DFT results

Calculations on BaZrN2O8 in P-3m1, No. 164 with HSE06 yield a crystal density of 3.952 g/cc, an average nearest-neighbor distance of 1.534 angstrom, a cell length a of 4.945 angstrom, a length of lattice vector c of 7.629 angstrom and an average N-site bond length (4 nearest neighbors) of 1.348 angstrom. Calculations on ZnIn4P4S in R3m with PBEsol yield a CBM effective mass of 0.06 m_e. With PET-MAD-S 1.6 (machine-learned potential), we obtain for LaZr2Ir2 in I4/mmm, No. 139 a bulk modulus B of 115 GPa. With M08-SO, we obtain for LaHCl2 in R3m, No. 160 a theoretical Eg^dir of 8.028 eV. With HSE06, we obtain for SnTaGe2 in Pmc21 (remark: without LO-TO splitting) a top zone-centre optical mode of 253 cm^-1. Calculations on FrCdCl3 in Pm-3m with r2SCAN yield a CBM effective mass of 0.27 m_e. Calculations on SnSSe in I4_1md, No. 109 with HSE06 yield a theoretical Eg^dir of 1.507 eV. Calculations on TaNb3Ga4 in Cm with r²SCAN+SOC yield a near-Fermi-level density of states (DOS, window half-width ≈ 0.4 eV) of 0.274 states/eV per atom and an excess enthalpy over a mechanical mixture of Cmcm NbGa and Cmcm TaGa of 0.304 meV/atom. Calculations on tungsten monophosphide (WP) in I4_1md, No. 109 with PBEsol yield a lowest zone-centre optic mode frequency (negative when imaginary) of 116.8 cm^-1, a phonon-limited in-plane resistivity ρab at 300 K of 27.30 micro-ohm cm, a phonon contribution to the c-axis resistivity at 300 K of 22.71 micro-ohm cm, an electron-phonon coupling parameter of 0.635 and an electron mean free path at 300 K of 4.710 nm. Experimentally, WP (Pnma) has an electron–phonon coupling constant of 0.453 (single crystal, by McMillan's formula, McMillan formula). Experimentally, WP (orthorhombic MnP-type (B31), Pnma) has a resistivity of 40 μΩ cm (single crystal, 295 K, four-probe resistivity). With HSE06, we obtain for K6Ag2IBr3 in C2, No. 5 a theoretical Eg^dir of 2.375 eV. With PBEsol, we obtain for Ru2CuAl3 in Cmmm, No. 65 a near-Fermi-level density of states (DOS, window half-width ≈ 0.2 eV) of 0.319 states/eV per atom, an isotropic shear modulus μ (Hill approximation) of 102.5 GPa, a modulus of elasticity (Hill average) of 260.1 GPa, a Poisson's ratio (Voigt–Reuss–Hill average) of 0.269, a polycrystalline longitudinal sound velocity of 6.643 km s⁻¹ and an isotropic aggregate VS of 3.733 km s⁻¹. With MS1, we obtain for NaAlSnTe4 in I-4, No. 82 a CBM effective mass of 0.58 m_e. With r2SCAN, we obtain for niobium gallium carbide MAX phase in P6_3/mmc, No. 194 ((11-20) in-plane biaxial strain of +2.4%) (remark: without LO-TO splitting) a top zone-centre optical mode of 637 cm^-1. Calculations on PdZn3 in I4/mmm, No. 139 with r2SCAN yield an atomic volume of 14 A^3/atom. With HSE06, we obtain for tricopper silicide (Cu3Si) in Pm-3m, No. 221 (constrained to the Cu3Ge lattice) a theoretical electronic band gap of 0.0 eV. With PET-OMAD-S+D3(BJ) (machine-learned potential), we obtain for CsRbLi2TiSe4 in P2, No. 3 an atomic volume of 26 A^3/atom. With LDA, we obtain for Zr8Pt2AgAu in I4/mmm, No. 139 ((100) in-plane biaxial strain of -2.4%) a near-Fermi-level density of states (DOS, window half-width ≈ 0.4 eV) of 0.678 states/eV per atom. Calculations on Au2SiSb in R-3m, No. 166 with PBEsol yield a lowest zone-centre optic mode frequency (negative when imaginary) of 87.36 cm^-1. Calculations on PdNiAgSn in I-4m2, No. 119 with mBEEF (remark: doubtful: it includes the strain energy of another functional's geometry) yield an enthalpy of formation of -0.2 eV per atom. With r2SCAN, we obtain for ZnAlGaSe2STe in P1, No. 1 a directional harmonic mean hole mass ⟨1/mh*⟩⁻¹ of 0.394 m_e, an isotropic shear modulus μ (Hill approximation) of 25.97 GPa, a modulus of elasticity (Hill average) of 64.96 GPa, a Poisson's ratio (Voigt–Reuss–Hill average) of 0.251 and a polycrystalline longitudinal sound velocity of 4.150 km s⁻¹. Calculations on ordered Zn0.75Cd0.25Se in Amm2, No. 38 with PBEsol yield an atomic volume of 25 A^3/atom. With HISS, we obtain for KNaAsH in P3m1, No. 156 (constrained to the KNaPH lattice) (remark: without LO-TO splitting) a top zone-centre optical mode of 2038 cm^-1. With r2SCAN, we obtain for AlMo5 in Cmmm an atomic volume of 15 A^3/atom. With r²SCAN+SOC, we obtain for L12 Pt3Sn in Pm-3m (+1% biaxial strain in the (001) plane) an atomic volume of 16 A^3/atom. As measured, unstrained Pt3Sn (Pm-3m) has a volume of 16.00 Å³/atom (diffraction).